Computed values

Mo2Ba5O10 (space group Cc, monoclinic); r²SCAN+U; modulus of elasticity in shear 29.9 GPa; Young modulus 79.5 GPa; transverse contraction ratio 0.33; volumetric mass density 6.04 g cm⁻³; bulk modulus 74.8 GPa; universal anisotropy index A^U 0.32
SnMn2BiO6 (space group P1, triclinic); r²SCAN+U; modulus of elasticity in shear 52.1 GPa; Young modulus 138 GPa; transverse contraction ratio 0.33; volumetric mass density 7.03 g cm⁻³; bulk modulus 126 GPa; universal anisotropy index A^U 0.59
Mo8W3 (space group C2/m, monoclinic); r²SCAN; modulus of elasticity in shear 135 GPa; Young modulus 351 GPa; transverse contraction ratio 0.30; volumetric mass density 12.7 g cm⁻³; bulk modulus 286 GPa; universal anisotropy index A^U 0.15
PdCoSr2O6 (space group P-1, triclinic); r²SCAN+U; modulus of elasticity in shear 45.4 GPa; Young modulus 121 GPa; transverse contraction ratio 0.33; volumetric mass density 5.87 g cm⁻³; bulk modulus 117 GPa; universal anisotropy index A^U 0.62
Cu2CdSiSe4 (space group Pmn21); r²SCAN; modulus of elasticity in shear 25.7 GPa; Young modulus 68.3 GPa; transverse contraction ratio 0.33; volumetric mass density 5.40 g cm⁻³; bulk modulus 66.1 GPa; universal anisotropy index A^U 0.25
Ir4Sc4Y5 (space group I4/m, tetragonal); r²SCAN; modulus of elasticity in shear 16.9 GPa; Young modulus 47.8 GPa; transverse contraction ratio 0.41; volumetric mass density 7.84 g cm⁻³; bulk modulus 87.6 GPa; universal anisotropy index A^U 0.85
Sc2MnNi9 (space group P4/mmm); r²SCAN; modulus of elasticity in shear 85.2 GPa; Young modulus 218 GPa; transverse contraction ratio 0.28; volumetric mass density 7.76 g cm⁻³; bulk modulus 167 GPa; universal anisotropy index A^U 0.59
ThV2O7·2H2O (space group P-1); r²SCAN; modulus of elasticity in shear 26.7 GPa; Young modulus 69.0 GPa; transverse contraction ratio 0.29; volumetric mass density 4.22 g cm⁻³; bulk modulus 49.4 GPa; universal anisotropy index A^U 1.8
RhMoTaHf (space group F-43m, cubic); r²SCAN; modulus of elasticity in shear 101 GPa; Young modulus 262 GPa; transverse contraction ratio 0.30; volumetric mass density 13.8 g cm⁻³; bulk modulus 218 GPa; universal anisotropy index A^U 0.34
UO2 (space group Fm-3m); r²SCAN+U; modulus of elasticity in shear 86.7 GPa; Young modulus 228 GPa; transverse contraction ratio 0.31; volumetric mass density 10.9 g cm⁻³; bulk modulus 204 GPa; universal anisotropy index A^U 0.60 [measured: shear modulus 83.41 GPa (fluorite, 296 K, Hill average of measured single-crystal constants, ultrasonic pulse), Young's modulus 220 GPa (300 K), Poisson's ratio 0.302 (ceramic, density 10.37 g/cm3), density 10.96 g/cm³ (fcc, crystal density), bulk modulus 202.1 GPa]
AlNiTm (space group P-62m, hexagonal); r²SCAN; modulus of elasticity in shear 37.7 GPa; Young modulus 101 GPa; transverse contraction ratio 0.34; volumetric mass density 8.16 g cm⁻³; bulk modulus 106 GPa; universal anisotropy index A^U 2.4
Sr2IrPd3Ge4 (space group P-4m2); r²SCAN; modulus of elasticity in shear 33.3 GPa; Young modulus 89.8 GPa; transverse contraction ratio 0.35; volumetric mass density 8.35 g cm⁻³; bulk modulus 97.0 GPa; universal anisotropy index A^U 1.2
Ti2Ge (space group P4/nmm, tetragonal); r²SCAN; modulus of elasticity in shear 58.4 GPa; Young modulus 152 GPa; transverse contraction ratio 0.30; volumetric mass density 5.70 g cm⁻³; bulk modulus 128 GPa; universal anisotropy index A^U 3.8
Ti3ZrN4 (space group Pm-3m, cubic); r²SCAN; modulus of elasticity in shear 183 GPa; Young modulus 452 GPa; transverse contraction ratio 0.23; volumetric mass density 5.89 g cm⁻³; bulk modulus 282 GPa; universal anisotropy index A^U 0.16
ZrScCa2As4 (space group P2/m, monoclinic); r²SCAN; modulus of elasticity in shear 39.2 GPa; Young modulus 99.4 GPa; transverse contraction ratio 0.27; volumetric mass density 4.61 g cm⁻³; bulk modulus 71.7 GPa; universal anisotropy index A^U 1.2
Zn2CoNb (space group F-43m, cubic); r²SCAN; modulus of elasticity in shear 53.9 GPa; Young modulus 145 GPa; transverse contraction ratio 0.34; volumetric mass density 8.60 g cm⁻³; bulk modulus 152 GPa; universal anisotropy index A^U 2.3